[HSE06@PBE] trigonal ordered Mg0.5Zn0.5Te (11-20) surface (#156), 8.8 Å thin film: electron affinity = 3.01 eV
[rev-vdW-DF2] PtPdSe2S2 (Pc), sheet, 2 layers: electron affinity = 4.66 eV
[PBEsol] orthorhombic GeSe, 2D slab, 2 ML: electron affinity = 3.62 eV; vs expt.: GeSe (Pnma): electron affinity = 4.27 eV (ionisation energy less the band gap)
[PBE] diamond cubic Si (Fd-3m), (111) surface, 15.7 Å film, hydrogen-capped: electron affinity = 3.83 eV
[HSE06+D3(BJ)] trigonal ordered Ga0.75Al0.25As (11-20) surface (#156), 8.0 Å thin film: electron affinity = 3.60 eV
[BLYP] alpha-SnO (P4/nmm), sheet, 2 layers: electron affinity = 3.13 eV; vs expt.: SnO (P4/nmm): electron affinity = 3.8 eV (printed film about 4 nm thick, UPS)
[PBEsol] tetragonal ordered HgS0.8Se0.2 (100) surface (#119), 4.2 Å thin film: electron affinity = 4.32 eV
[HSE06@PBE] trigonal ZnSiN2 (11-20) surface (#156), 7.7 Å thin film: electron affinity = 3.75 eV
[PBEsol+D3(BJ)] GaSe, 2D slab: electron affinity = 3.90 eV
[PBEsol] YNbO4 (P21), (001) surface, 10.6 Å film (remark: doubtful): electron affinity = 1.15 eV
[revPBE] orthorhombic HfSiO4 (100) surface (#31), 6.0 Å thin film: electron affinity = 2.84 eV
[PBEsol] alpha-Ga2O3 (R-3c), (0001) surface, 9.0 Å film: electron affinity = 4.06 eV; vs expt.: Ga2O3 (β): electron affinity = 4 eV (bulk)
[LDA] α-SnSe (Pnma), sheet, 4 layers: electron affinity = 3.92 eV; vs expt.: SnSe (orthorhombic (GeS-type, Pnma)): electron affinity = 4.03 eV ((100) face, photoemission plus optical absorption)
[optB88-vdW] 1T-HfS2 (#164), 2D slab, 4 ML: electron affinity = 5.44 eV
[r2SCAN] SnSe2 (Fd-3m), (001) surface, 11.1 Å film: electron affinity = 5.46 eV; vs expt.: SnSe2 (P-3m1): electron affinity = 5.18 eV (n-type)
[HSE06@PBE] orthorhombic ordered In0.5Ga0.5N (100) surface (#31), 8.4 Å thin film: electron affinity = 4.41 eV